DFT results

| formula | space group | system | measured | functional | remark | theoretical band gap [eV] |
|---|---|---|---|---|---|---|
| CsAgAu2Se2 | C2/m | (001) plane strained biaxially by -0.8% | - | HSE | - | 2.55 |
| La2TiZnAs2O2 | P-4m2 | uniaxially strained by +0.75% along [100] | - | HSE | - | 0.00 |
| C12H10Cl2HgN2O4 | P-1 | pressure: 2 GPa | - | HSE06+D3(BJ) | - | 3.11 |
| Rh2Cu7 | Fmmm | cell parameters taken from Rh2Pt7 | - | AM05 | - | 0.00 |
| C2H6Zn | P21/c | at 2 GPa | - | r2SCAN+D3(BJ) | - | 4.51 |
| C10F8 | P21/c | - | - | HSE06+D3(BJ) | - | 4.01 |
| BaPtPb3 | I4mm | - | - | BEEF-vdW | - | 0.00 |
| orthorhombic BaTiO3 | - | - | BaTiO3 (P4mm): band gap 3.05 eV (approximate value) | WC | - | 2.10 |
| PbB2ZrO6 | R-3 | at 4 GPa | - | DD-r2SCANH | - | 6.33 |
| Cu3AsS2Se2 | Fmm2 | (100) biaxial strain, ε∥ = +2.4%, ε⊥ = 0 | - | HSE | - | 0.00 |
| Cd3SnSe2Te2 | P4mm | - | - | MS0 | - | 0.00 |
| NdIr2Cd | Pmma | cell parameters taken from NdCo2Cd | - | HSE | 4f levels left out | 0.00 |
| α-TeO2 | P4_12_12 | - | optical gap 3.75 eV (α) | DFT-LDA | - | 3.00 |
| ordered Mg0.5Hg0.25Zn0.25S | R3m | ordered R3m structure with 30% unlike-atom pairs | - | HSE | - | 2.05 |
| X2-Y2SiO5 | C2/c | -1% biaxial strain in the (001) plane | unstrained Y2SiO5 (C2/c): optical gap 6.69 eV (8 K) | HSE | - | 6.58 |
| PtGeF4 | Pmn2_1 | - | - | DFT-LDA | - | 0.00 |